- Li2AgAsSeS3 (space group Cm), +2.4% biaxial strain in the (100) plane: DFT (PBEsol) cell volume per atom 21.8 Å3/atom
- trigonal Ti₃TaMg₂C₂ (space group P3m1, No. 156): HISS+SOC cell volume per atom 15.2 Å3/atom
- trigonal NaAgBaFeV₂O₈ (space group P3m1, No. 156): PET-OMat-S (machine-learned potential) cell volume per atom 14.4 Å3/atom
- triclinic ICl₃ (space group P1̄, No. 2), pressure: 1 GPa: CHGNet 0.3.0+D3(BJ) (machine-learned potential) cell volume per atom 26.6 Å3/atom; vs measured: ICl3 (P-1) at ambient pressure: volume = 29.24 Å³/atom (123 K, diffraction)
- orthorhombic SrEuPd₂As₂ (space group Imm2, No. 44): DFT (r2SCAN) cell volume per atom 22.9 Å3/atom
- monoclinic InNbS₃ (space group P2₁/m, No. 11), +0.5% biaxial strain parallel to (100): rev-vdW-DF2 cell volume per atom 20.0 Å3/atom
- tetragonal SrC₄O₄ (space group I4₁/amd, No. 141): DFT (PBEsol) cell volume per atom 15.0 Å3/atom
- MgCrRh4Ga2 (space group P4/mmm): DFT (PBEsol) cell volume per atom 13.5 Å3/atom
- monoclinic Si₂GeC₃ (space group Cm, No. 8), -0.8% biaxial strain parallel to (100): DFT (r2SCAN) cell volume per atom 10.7 Å3/atom
- trigonal Si₉C₇ (space group P3m1, No. 156): rev-vdW-DF2 cell volume per atom 11.6 Å3/atom
- AgIn4 (space group R-3m): r²SCAN+D3(BJ) cell volume per atom 23.5 Å3/atom
- orthorhombic Cd₂HgZnSe₄ (space group Amm2, No. 38): DFT (PBEsol) cell volume per atom 26.9 Å3/atom
- tetragonal Mg₃Y₄Ga (space group P4/mmm, No. 123), +1.5% biaxial strain parallel to (001): DFT (PBEsol) cell volume per atom 25.5 Å3/atom
- orthorhombic Hf₄Ti₂SiGe₃ (space group Amm2, No. 38), +2.4% axial strain in the [100] direction: hybrid DFT (HSE06) cell volume per atom 17.9 Å3/atom
- 1T-TiSe2 (space group P-3m1): vdW-DF cell volume per atom 24.5 Å3/atom; vs measured: volume = 21.80 Å³/atom (diffraction)
- monoclinic CsHSb₂MoO₉ (space group P2₁/c, No. 14): DFT (PBEsol) cell volume per atom 16.2 Å3/atom